DFT results

ZnZrN2 (Pna21), temperature: 300, grain: 20 | Boltzmann equation in r²SCAN | κl,avg (300 K, phonon BTE, r2SCAN) 14.66 W/(m K) | lattice thermal conductivity along the least conductive direction at 300 K (BTE, r2SCAN) 13.18 W/(m K) | κph anisotropy ratio (max/min, 300 K, r2SCAN-BTE) 1.24 | mean fractional phonon linewidth at T = 300 K from r²SCAN Boltzmann transport calculations 1.30 % | r2SCAN BTE coherent share of κ_lat at 300 K 2.00 % | r²SCAN κl,avg at T = 300 K and grain size d = 20 nm 4.75 W/(m K)
sphalerite ZnTe, temperature: 300 | Boltzmann equation in r²SCAN+rVV10 | κl,avg (300 K, phonon BTE, r2SCAN) 20.55 W/(m K) | lattice thermal conductivity along the least conductive direction at 300 K (BTE, r2SCAN) 20.55 W/(m K) | κph anisotropy ratio (max/min, 300 K, r2SCAN-BTE) 1.00 | mean fractional phonon linewidth at T = 300 K from r²SCAN Boltzmann transport calculations 1.07 % | r2SCAN BTE coherent share of κ_lat at 300 K 0.71 % [observed: thermal conductivity = 18 W/(m K) (300 K)]
Cu2CdSiSeS3 (Pmn21, #31), temperature: 300 | Boltzmann equation in r²SCAN | κl,avg (300 K, phonon BTE, r2SCAN) 3.51 W/(m K) | lattice thermal conductivity along the least conductive direction at 300 K (BTE, r2SCAN) 2.90 W/(m K) | κph anisotropy ratio (max/min, 300 K, r2SCAN-BTE) 1.32 | mean fractional phonon linewidth at T = 300 K from r²SCAN Boltzmann transport calculations 2.95 % | r2SCAN BTE coherent share of κ_lat at 300 K 3.13 %
WSeS (Pnma, #62), temperature: 300 | Boltzmann equation in r²SCAN+rVV10 | κl,avg (300 K, phonon BTE, r2SCAN) 48.19 W/(m K) | lattice thermal conductivity along the least conductive direction at 300 K (BTE, r2SCAN) 2.41 W/(m K) | κph anisotropy ratio (max/min, 300 K, r2SCAN-BTE) 33.29 | mean fractional phonon linewidth at T = 300 K from r²SCAN Boltzmann transport calculations 0.18 % | r2SCAN BTE coherent share of κ_lat at 300 K 0.06 %
ordered Mg0.5Cd0.5Se (Pna21, #33), temperature: 300 | Boltzmann equation in r²SCAN | κl,avg (300 K, phonon BTE, r2SCAN) 4.77 W/(m K) | lattice thermal conductivity along the least conductive direction at 300 K (BTE, r2SCAN) 4.44 W/(m K) | κph anisotropy ratio (max/min, 300 K, r2SCAN-BTE) 1.18 | mean relative phonon linewidth at 300 K (r2SCAN) 1.1 %
ordered Cd0.25Zn0.75Te (I-42m, #121), temperature: 300 | Boltzmann equation in r²SCAN | κl,avg (300 K, phonon BTE, r2SCAN) 7.67 W/(m K) | κ_lat along the lowest-conductivity axis (T = 300 K, r²SCAN) 7.39 W/(m K) | κph anisotropy ratio (max/min, 300 K, r2SCAN-BTE) 1.06 | mean fractional phonon linewidth at T = 300 K from r²SCAN Boltzmann transport calculations 1.09 % | r2SCAN BTE coherent share of κ_lat at 300 K 1.32 %
ZnGeAsP (Cc), temperature: 300 | Boltzmann equation in r²SCAN | κl,avg (300 K, phonon BTE, r2SCAN) 22.19 W/(m K) | lattice thermal conductivity along the least conductive direction at 300 K (BTE, r2SCAN) 20.89 W/(m K) | κph anisotropy ratio (max/min, 300 K, r2SCAN-BTE) 1.13 | mean relative phonon linewidth at 300 K (r2SCAN) 0.7 % | r2SCAN BTE coherent share of κ_lat at 300 K 0.38 %
ordered Mg0.6Hg0.4Se (Imm2, #44), temperature: 300 | Boltzmann equation in r²SCAN | κl,avg (300 K, phonon BTE, r2SCAN) 1.35 W/(m K) | κ_lat along the lowest-conductivity axis (T = 300 K, r²SCAN) 0.96 W/(m K) | κph anisotropy ratio (max/min, 300 K, r2SCAN-BTE) 2.13 | mean fractional phonon linewidth at T = 300 K from r²SCAN Boltzmann transport calculations 3.60 % | r2SCAN BTE coherent share of κ_lat at 300 K 9.26 %